Calculated properties

BEEF-vdW predicts that BaCaAg2As2 (space group P-3m1) has a volume of 26.0 Å³/atom. DFT (r2SCAN) gives Li3TaS3Te (space group R3m, No. 160) a volume of 29.4 Å³/atom. DFT (PBEsol) gives L1₁-ordered PtCu (ε_biax = -1.6% in the (10-10) plane) a volume of 13.2 Å³/atom. hybrid DFT (HSE06) gives Gd3AlO (space group P-4m2) (at 1.5 GPa) a volume of 21.6 Å³/atom. PET-OMAD-S (machine-learned potential) predicts that Ti2GaC MAX phase (space group P63/mmc, No. 194) (ε_[0001] = -2.4%, uniaxial) has a volume of 13.1 Å³/atom. SevenNet-0 (machine-learned potential) predicts that Rb2MgZn2S4 (space group C2/m) has a volume of 24.4 Å³/atom. hybrid DFT (HSE06) predicts that SrMgZnF6 (space group P312, No. 149) (ε_biax = +1% in the (0001) plane) has a volume of 14.2 Å³/atom. DFT (LDA) gives AuAlSnSe4 (space group I-4, No. 82) a volume of 25.0 Å³/atom. DFT (PBEsol) predicts that Ti2In3 (space group P4/m, No. 83) has a volume of 19.2 Å³/atom. SevenNet-0 (machine-learned potential) gives ZnSiSe (space group P3m1, No. 156) (at p = 1 GPa) a volume of 18.3 Å³/atom. As measured, C30H16N9 (P-1) has a volume of 11.43 Å³/atom (100 K, diffraction). rVV10 gives C30H16N9 (space group P-1) a volume of 11.1 Å³/atom. PET-MAD-S 1.6 (machine-learned potential) predicts that V2Ta2Mo3 (space group C2/m, No. 12) has a volume of 15.8 Å³/atom. hybrid DFT (HSE06) predicts that Cs2TlPO4 (space group Imm2, No. 44) has a volume of 21.9 Å³/atom. DFT (LDA) gives Co2Pd2Cu (space group I4mm, No. 107) a volume of 12.0 Å³/atom. DFT (r2SCAN) gives Ti6In2O (space group Fm-3m) a volume of 16.1 Å³/atom. PET-MAD-S 1.6 (machine-learned potential) gives MgZnLa2Ge2 (space group Immm, No. 71) a volume of 24.1 Å³/atom. In experiments on unstrained Bi2WO6 (C2/m), the volume is 14.40 Å³/atom (diffraction). DFT (r2SCAN) predicts that Bi2WO6 (space group C2/m) (-3% biaxial strain in the (100) plane) has a volume of 13.5 Å³/atom. PET-OMAD-S (machine-learned potential) gives Al5N4As (space group R-3m, No. 166) a volume of 10.0 Å³/atom. DFT (r2SCAN) predicts that Mo2GaC (space group P-6m2) has a volume of 13.1 Å³/atom. r²SCAN+D3(BJ) gives GeBiTe3 (space group R-3) a volume of 33.8 Å³/atom. DFT (PBEsol) gives KHfCl3 (space group P63/mmc) a volume of 25.1 Å³/atom. When Sn2S3 (Pnma) is measured, the volume is 23.28 Å³/atom (diffraction). rev-vdW-DF2 predicts that Sn2S3 (space group R-3, No. 148) has a volume of 25.0 Å³/atom. DFT (r2SCAN) gives pseudobrookite-type Al2TiO5 a volume of 10.1 Å³/atom. DFT (r2SCAN) predicts that Co2PtPdNi4 (space group Pmm2, No. 25) has a volume of 11.9 Å³/atom. DFT (r2SCAN) gives GeSnC (space group I41md, No. 109) a volume of 18.5 Å³/atom. When MgSiO3 (Pbca) at ambient pressure is measured, the volume is 10.41 Å³/atom (diffraction). PET-OMat-S (machine-learned potential) predicts that MgSiO3 post-perovskite (space group Cmcm) (at 1.5 GPa) has a volume of 8.4 Å³/atom. PET-MAD-S 1.6+D3(BJ) (machine-learned potential) gives Ga2Te5 (space group Cmc21, No. 36) a volume of 32.1 Å³/atom. SevenNet-l3i5 (machine-learned potential) predicts that AgTlO2 (space group R-3m, No. 166) (ε_biax = +1.2% in the (11-20) plane) has a volume of 17.3 Å³/atom. DFT (r2SCAN) predicts that CsRb3P2Cl10 (space group Pmm2, No. 25) has a volume of 31.4 Å³/atom. hybrid DFT (HSE06) predicts that Ta4SnC2As (space group P-6m2, No. 187) (ε_biax = +0.8% in the (0001) plane) has a volume of 15.0 Å³/atom. DFT (r2SCAN) gives CuGeP2 (space group I-42d, No. 122) a volume of 18.6 Å³/atom. DFT (r2SCAN) predicts that In2GaAlO6 (space group Cm) (+0.5% biaxial strain in the (010) plane) has a volume of 11.7 Å³/atom.